Simulation summary

We ran WC on In [I4/mmm] and found that its resistivity times mean free path, ρλ (in the basal plane) is 6.714 10⁻¹⁶ Ω m² and its resistivity times mean free path, ρλ (along c) is 7.533 10⁻¹⁶ Ω m².

We ran DFT-PBEsol on VTaC2 [P-6m2, #187] and found that its density of states within about 0.2 eV of the Fermi level is 0.559 states/eV per atom, its mean Fermi velocity is 4.536 10⁵ m/s, its Drude plasma energy (mean over directions) is 5.474 eV, its Drude plasma energy (in the basal plane) is 4.692 eV, its Drude plasma energy (along c) is 6.772 eV and its resistivity times mean free path, ρλ (mean over directions) is 8.460 10⁻¹⁶ Ω m².

When sphalerite zinc telluride is calculated with WC, the mean electron mass is 0.08 m_e. When ZnTe (F-43m) is measured, the electron mass is 0.13 m_e.

We ran DFT-PBE on Ti [Fm-3m] and found that its volume is 17.4 Å³/atom. When Ti (P63/mmc) is measured, the volume is 17.66 Å³/atom (diffraction).

When ordered PbS0.5Se0.5 [P3m1, #156] is calculated with DFT-PBEsol, the elastic constant C44 is 35.75 GPa, the Poisson's ratio (Hill average) is 0.253, the longitudinal speed of sound in a polycrystal is 2.953 km/s, the transverse speed of sound in a polycrystal is 1.699 km/s and the elastic Debye temperature is 186.3 K.

When zinc-blende boron arsenide is calculated with PBEsol on HSE06 bands with spin–orbit coupling, the electron mobility at 300 K (mean over directions) is 1336 cm²/(V s), the electron mobility at 300 K (in the strained plane, on average) is 1336 cm²/(V s), the electron mobility at 300 K (normal to the strained plane) is 1336 cm²/(V s), the hole mobility at 300 K (mean over directions) is 2152 cm²/(V s), the hole mobility at 300 K (in the strained plane, on average) is 2152 cm²/(V s) and the hole mobility at 300 K (normal to the strained plane) is 2152 cm²/(V s).

We ran DFT-PBEsol on SrAg5 [P6/mmm, #191] and found that its resistivity times mean free path, ρλ (along c) is 8.048 10⁻¹⁶ Ω m².

When Hf2MoTiN4 [I4/mmm, #139] is calculated with PET-OMat-S (machine-learned potential) (remark: without LO-TO splitting), the top optical phonon is 595 cm-1.

We ran DFT-PBE on 2H-silicon (ε_biax = +2% in the (0001) plane) and found that its volume is 21.1 Å³/atom. Measurements on unstrained Si (Fd-3m) find a volume of 20.02 Å³/atom (diffraction).

We ran DFT-PBEsol on CsIn [Fd-3m, #227] and found that its volume is 36.9 Å³/atom.

When Y3Mg2Tl [P-3m1, #164] is calculated with WC, the volume is 26.3 Å³/atom.

We ran DFT-PBEsol on rock-salt sodium hydride and found that its Poisson's ratio (Hill average) is 0.170, its longitudinal speed of sound in a polycrystal is 5.954 km/s, its transverse speed of sound in a polycrystal is 3.755 km/s and its elastic Debye temperature is 513.5 K.

When L21 ZrPd2Al is calculated with DFT-PBEsol, the density of states within about 0.2 eV of the Fermi level is 0.671 states/eV per atom and the mean Fermi velocity is 4.075 10⁵ m/s.

When TiTaAl2 [I4/mmm, #139] is calculated with PET-OMAD-S (machine-learned potential), the volume is 16.0 Å³/atom.

When CdZn2Sb2 [P-3m1, #164] is calculated with DFT-r2SCAN, the calculated band gap is 0.00 eV.

We ran GFN1-xTB (tight binding) on SiC [P3m1] (-1.5% biaxial strain in the (0001) plane) and found that its volume is 11.3 Å³/atom. Experimentally, unstrained SiC (R3m) has a volume of 10.34 Å³/atom (diffraction).

When VAlN2 [P-4m2, #115] is calculated with MACE-MPA-0 (machine-learned potential), the shear modulus (Hill average) is 41.97 GPa, the Young's modulus (Hill average) is 115.5 GPa, the elastic constant C11 is 213.7 GPa, the elastic constant C12 is 111.3 GPa, the elastic constant C13 is 127.9 GPa and the elastic constant C33 is 238.0 GPa.

When InAlPAs [P3m1, #156] (ε_biax = -0.75% in the (0001) plane) is calculated with GFN1-xTB (tight binding), the energy relative to the unstrained cell is 1.101 meV/atom and the mean in-plane stress, positive in tension is -0.979 GPa.

When CaMg2As2 [P-3m1, #164] (ε_biax = +1.5% in the (0001) plane) is calculated with DFT-PBEsol, the strain normal to the (0001) plane is -0.931 %.

We ran DFT (LDA) on In2AlN2As [I-4m2, #119] and found that its calculated band gap is 0.00 eV.

When zinc-blende cadmium telluride [F-43m, #216] is calculated with r2SCAN0, the calculated band gap is 2.55 eV. When it is measured, the band gap is 1.5 eV (zinc blende).

We ran DFT-PBEsol on rhombohedral bismuth (2 GPa) and found that its lattice constant a is 4.484 Å, its lattice constant c is 11.34 Å, its density is 10.55 g/cm³, its mean distance to the nearest neighbour is 3.063 Å, its shortest distance from Bi to its first shell of neighbours is 3.063 Å and its longest distance from Bi to its first shell of neighbours is 3.360 Å. Measurements on Bi (R-3m) at ambient pressure find a density of 9747 kg/m³, or 9.747 g/cm³ (293 K). Measurements on Bi (rhombohedral layered (hexagonal setting), R-3m) at ambient pressure find a = 4.546, c = 11.862 Å (single crystal, 300 K, X-ray diffraction).

When ordered Sc0.5Al0.5N [R3m, #160] is calculated with PET-OMAD-S (machine-learned potential) (remark: without LO-TO splitting), the top optical phonon is 689 cm-1.

When SrZn2Sb2 [P-3m1, #164] is calculated with DFT-r2SCAN, the density is 5.626 g/cm³, the mean distance to the nearest neighbour is 2.835 Å, the lattice constant a is 4.510 Å, the lattice constant c is 7.739 Å and the mean distance from the Sr site to its 6 nearest neighbours is 3.347 Å. Experiment gives it a = 4.503, c = 7.721 Å (polycrystal).

When AlB2-type ScB2 [P6/mmm] (at 15 GPa) is calculated with PET-OMAD-S (machine-learned potential), the shear modulus (Hill average) is 218.4 GPa, the Young's modulus (Hill average) is 499.8 GPa, the elastic constant C11 is 567.9 GPa, the elastic constant C12 is 81.41 GPa, the elastic constant C13 is 101.7 GPa and the elastic constant C33 is 417.9 GPa. Experimentally, ScB2 (P6/mmm) at ambient pressure has a Young's modulus of 480 GPa (experiment quoted from Levchenko et al.).

When TiMoN [I-4m2, #119] is calculated with DFT-PBEsol (remark: without LO-TO splitting), the top optical phonon is 670 cm-1.

When ordered Ga0.5In0.5Sb [C222, #21] is calculated with PBE+rVV10L, the energy of formation is 0.00 eV/atom.

We ran DFT-HSE06 on antifluorite lithium telluride and found that its calculated smallest direct gap is 3.980 eV.

When K2NaAlF6 [Fm-3m] is calculated with DFT-PBEsol, the shear modulus (Hill average) is 30.36 GPa, the Young's modulus (Hill average) is 75.81 GPa, the elastic constant C11 is 98.25 GPa, the elastic constant C12 is 26.26 GPa and the elastic constant C44 is 27.09 GPa.

We ran PET-OMat-S (machine-learned potential) on Mo3Ti [Pm-3n, #223] and found that its lowest optical phonon at the zone centre (negative if imaginary) is 118.7 cm⁻¹.

We ran DFT (LDA) on V (vanadium) [Im-3m, #229] (16 GPa) and found that its calculated band gap is 0.00 eV. Experiment gives V (Im-3m) at ambient pressure a band gap of 0 eV (a metal, no gap).

We ran DFT-PBE on CuRh3 [Pm-3m, #221] and found that its bulk modulus is 217 GPa.